optB88-vdW predicts that the (110) surface of fergusonite YNbO4 [C2/c] (4.8 Å film) has a computed smallest direct gap of 3.806 eV. In the lab, bulk YNbO4 (C2/c) shows an optical gap of 4.3 eV (luminescence excitation spectrum).
DFT-HSE06 gives a film with its surfaces parallel to the (010) planes of SrCl2 (≈13 Å thick, Cl → Br substitution at the outermost Cl sites) an IP of 8.03 eV.
r2SCAN+D3(BJ) predicts that cubic SrSnO3 [Pm-3m] has an electron band mass of 0.23 m₀.
PBEsol+U predicts that Ti3SnO8 [R-3] (remark: doubtful: it includes the strain energy of another functional's geometry) has a formation energy referenced to the Pa-3 phases of SnO2 and TiO2 of 3.695 meV atom⁻¹.
PW91 gives C substituting for N (next to 3 Nb and 3 Ta) in TaNb2N3 [P-6m2] (16.7% C) a N(E) within ~0.4 eV of EF of 0.262 states/eV per atom.
DFT-PBE predicts that a (11-20)-oriented surface of GeSnC2 [R3m] (thickness t = 6.8 Å) has an electron work function of 4.23 eV.
PBE0@PBE predicts that a H(F) center in Cs3AlF6 [Fm-3m] (1/24 substitution) has a computed maximum gap around the Fermi energy of 6.658 eV and a computed energy separation between the highest filled and lowest empty states of 6.658 eV.
SevenNet-l3i5 (machine-learned potential) gives the (11-20) surface of ZrNbC2 [R-3m] (6.5 Å film) a surface energy of 2.63 J/m2.
rSCAN gives a (0 1 0)-oriented surface of FeAs2 [Pnnm] (thickness t = 8.8 Å) (remark: doubtful: it includes the strain energy of another functional's geometry) a surface energy of 1.41 J/m2.
PBE+D3(BJ) predicts that a freestanding sheet of 3R-WS2 (N = 3 layers) has a computed E_gap of 1.15 eV. When WS2 (R3m) is measured, the optical gap is 2.02 eV (film, 1 layer, photoluminescence band centre).
DFT-PBEsol gives CuBiOTe [P4/nmm] an atomic volume of 19.0 Å³/atom.
EAM (force field) predicts that FeCoNi2 [Pmmm] (remark: without LO-TO splitting) has a top zone-centre optical mode of 311 cm^-1.
optB88-vdW gives a freestanding sheet of WMoTeS3 an enthalpy of mixing from the two-dimensional end members WMoTe4 and WMoS4 of the same structure type of -33.23 meV atom⁻¹.
DFT-r2SCAN predicts that a (1 0 0)-oriented surface of Ga5NP3As [Imm2] (thickness t = 5.6 Å) has an avg. NN distance rNN of 2.228 Å, a geometric slab thickness excluding atomic radii of 4.488 Å and a separation of the closest pair of atoms of 1.945 Å.
DFT-PBE predicts that Sn3Ge3N8 [P-6] has a C13 of 39.55 GPa, a C33 of 267.9 GPa and a C44 of 45.23 GPa.
DFT-PBE gives a (1 1 0)-oriented surface of CsCl-type LiPd (thickness t = 10.4 Å) an electron work function of 3.93 eV.